Simulation summary

NiCaPCl in I-4m2 / MACE-MPA-0 (machine-learned potential) / cell volume per atom: 21 A^3/atom
Y₃AlSc₂N₆ in P2/m / r2SCAN meta-GGA / direction-averaged hole mass m_h (harmonic mean): 0.397 m0
Al₄Sb₃P in P-43m, -2% biaxial strain parallel to (001) / PET-OMat-S+D3(BJ) (machine-learned potential) / E_strain: 5.956 meV/atom / mean in-plane normal stress in the tension-positive convention: -1.819 GPa
Ge₃Si₃N₈ in Pm / DFT (PBE) / cell volume per atom: 12 A^3/atom
LaGaO3 in Imma, -1.6% biaxial strain in the (010) plane / DFT (PBEsol) / cell volume per atom: 12 A^3/atom [expt.: unstrained LaGaO3 (Pnma): volume 11.78 Å³/atom (diffraction)]
RePtNiGa in F-43m / MACE-MPA-0 (machine-learned potential) (remark: not the ground state; without LO-TO splitting) / highest optical phonon frequency at Γ: 164 1/cm
hexagonal close-packed Sn / SevenNet-0 (machine-learned potential) / cell volume per atom: 28 A^3/atom [expt.: Sn (I41/amd): volume 27.06 Å³/atom (298 K, diffraction)]
theta-Ni₂Si / DFT (PBEsol) / average DOS within approximately ±0.2 eV of the Fermi level: 0.568 states/eV per atom
antifluorite Mg2Sn in Fm-3m / vdW-DF2 (remark: without LO-TO splitting) / highest optical phonon frequency at Γ: 213 1/cm [expt.: highest zone-centre phonon 221 cm⁻¹ (antifluorite, ceramic, 300 K, Raman spectroscopy)]
ScGa4BN6 in P3m1 / DFT (PBEsol) / conduction-band effective mass: 0.24 m0
InLaBaO₄ in I4mm / DFT (PBE) / E_f: -2.4 eV per atom
cubic NbBaO₃, +1.5% [110]/[001] shear strain / DFT (PBEsol) / average nearest-neighbour interatomic distance: 2.207 Å / minimum distance from O to its nearest neighbors: 2.041 Å / d_max from O to its first coordination shell: 2.041 Å
Cd₂SeTe in R-3m, in the Sn₂SeTe lattice / DFT (PBE) / average nearest-neighbour interatomic distance: 3.082 Å / mean distance between the cadmium site and the 6 closest atoms: 3.117 Å
L10 CuNi / DFT-LDA (remark: doubtful) / average DOS within approximately ±0.2 eV of the Fermi level: 1.066 states/eV per atom
In₃As₂Sb in Cm / SevenNet-0 (machine-learned potential) / elastic Debye temperature θ_D: 168.7 K
α-PbCsI₃ in Pm-3m / PET-OMAD-S (machine-learned potential) / polycrystalline shear modulus in the Voigt-Reuss-Hill approximation: 6.79 GPa / Hill Young's modulus E_H: 17.89 GPa / stiffness matrix element C11: 42.32 GPa / stiffness matrix element C12: 3.48 GPa / stiffness matrix element C44: 2.73 GPa / Poisson's ratio (Voigt–Reuss–Hill average): 0.319
SrCaO2 in R-3m, +1.2% uniaxial strain along [0001] / DFT (PBE) / conduction-band effective mass: 0.55 m0
TaS₂, ultrathin sheet / DFT-LDA / WF: 5.3 eV
Pt in Fm-3m / r2SCAN meta-GGA / stiffness matrix element C44: 60.64 GPa / Poisson's ratio (Voigt–Reuss–Hill average): 0.408 / polycrystalline longitudinal elastic wave velocity v_l: 4.028 km s⁻¹ / transverse elastic wave velocity in the polycrystal: 1.590 km s⁻¹ / elastic Debye temperature θ_D: 216.2 K [expt.: C44 76.5 GPa (single crystal, 300 K), Poisson's ratio 0.38 (fcc, commercial purity), longitudinal speed of sound 3988 m/s, or 3.988 km/s (polycrystal, 293 K), transverse speed of sound 1.72 km/s, Debye temperature 225 K]
ThY in Pm-3m / SevenNet-0 (machine-learned potential) (remark: doubtful: the cell is unstable against strain in DFT) / stiffness matrix element C11: 34.87 GPa / stiffness matrix element C12: 50.47 GPa / stiffness matrix element C44: 10.24 GPa
InScO₃ in R32, -4.5% biaxial strain parallel to (0001) / PBEsol0 / calculated direct band gap: 5.617 eV
NiNa₂RbO₃ in Pmmn / PBE+U / a-axis length: 6.051 Å / lattice constant b: 6.433 Å / lattice parameter c: 6.159 Å
MoWSSe₃ in P3m1, -1.5% biaxial strain parallel to (0001) / DFT-LDA / calculated direct band gap: 1.440 eV
SrSc2Si2 in P4mm / DFT (PBE) / density: 2.444 g/cm^3 / average nearest-neighbour interatomic distance: 2.744 Å / a-axis length: 4.799 Å / lattice parameter c: 6.894 Å / mean distance between the Sr site and its first-shell neighbors: 3.066 Å
BiMnS₂Cl in C2/m, +2% biaxial strain parallel to (001) / PBE+U / maximum local spin moment: 4.555 μ_B
HfTaC₂ in P4/mmm / DFT (PBE) / calculated VBM–CBM gap: 0.0 eV
brannerite-type ZnV2O6 in C2/m / B3LYP / calculated VBM–CBM gap: 3.9 eV [expt.: band gap 2.09 eV (powder, diffuse reflectance)]
As, ultrathin sheet / HSE06 hybrid DFT / ionization potential: 4.3 eV
CdSiN₂ in R3m / DFT (PBEsol) / cell volume per atom: 12 A^3/atom
PtMo in P-6m2, in the MoRu lattice / DFT (PBE) / average DOS within approximately ±0.2 eV of the Fermi level: 0.738 states/eV per atom / average band velocity magnitude at E_F: 5.806 10⁵ m/s
WSSe in P3m1, -0.75% axial strain in the [11-20] direction / GFN1-xTB (tight binding) / conduction-band effective mass: 0.58 m0
ZrHf₂Se₅Te in Cm, +3% biaxial strain parallel to (100) / optB88-vdW / cell volume per atom: 28 A^3/atom